| Formula | Space group | System | observed | Theory | Remark | Atomic volume [Å3/atom] |
|---|---|---|---|---|---|---|
| tetragonal O4Sn3Zn | #99 | - | - | rev-vdW-DF2 | - | 18 |
| cubic AgCu2Ni | #216 | at p = 10 GPa | - | DFT (PBE) | - | 12 |
| monoclinic HfNi2Si4Zr | #6 | under biaxial strain of +3% in the (001) plane | - | DFT-LDA | - | 14 |
| hexagonal rubidium arsenide | - | under biaxial strain of -1% in the (0001) plane | - | DFT (PBE) | - | 44 |
| hexagonal Co6Ge3MgSi3 | #187 | at p = 6 GPa | - | DFT (PBE) | - | 12 |
| trigonal Mg5Te6Zn | #157 | - | - | r2SCAN meta-GGA | - | 33 |
| NiAs-type MnSb | P63/mmc | spins alternating (10-10) planes | MnSb (P63/mmc): volume 21.57 Å³/atom (diffraction) | RPBE | - | 21 |
| orthorhombic Ga4Pt | #69 | - | - | DFT-LDA | doubtful: it relaxed to a cell whose proportions differ from the given one's by over 8% | 17 |
| tetragonal MoW | #141 | - | - | EAM (force field) | - | 16 |
| Ga3AlN4 | P3m1 | -1.5% uniaxial strain along [0001] | - | DFT (PBE) | - | 11 |
| InGaTe2 | P63mc | - | - | RPBE+D3 | - | 34 |
| trigonal As2Mg4S | #156 | - | - | SevenNet-0 (machine-learned potential) | - | 28 |